r²SCAN+U predicts that orthorhombic Co3CaO4 (Pnma, #62) has an atomic volume of 13.0 A^3/atom. r²SCAN+rVV10 gives monoclinic NiKO (C2/m, #12) an atomic volume of 20.6 A^3/atom. r²SCAN+U gives hexagonal FePO4 (P6_422, #181) an atomic volume of 16.1 A^3/atom. In experiments on FePO4 (P3121), the volume is 13.62 Å³/atom (173 K, diffraction). DFT-r2SCAN gives rhombohedral OsLaBa2O6 (R-3, #148) a calculated direct gap Eg^dir of 1.16 eV. rev-vdW-DF2 gives rhombohedral La2TeI2 (R-3m, #166) an atomic volume of 38.2 A^3/atom. DFT-r2SCAN gives rhombohedral NeBe3AlF9 (R32, #155) a density ρ of 2.06 g cm⁻³, an energy relative to the most stable decomposition products of 20 meV atom⁻¹ and an atomization energy per atom of 4.98 eV/atom. DFT-r2SCAN gives orthorhombic NbS (Pnma, #62) (no spin) a bulk modulus K of 130 GPa. DFT-r2SCAN gives rhombohedral Lu2CCl2 (R-3m, #166) an electronic dielectric permittivity εel (r2SCAN meta-GGA) of 6.50.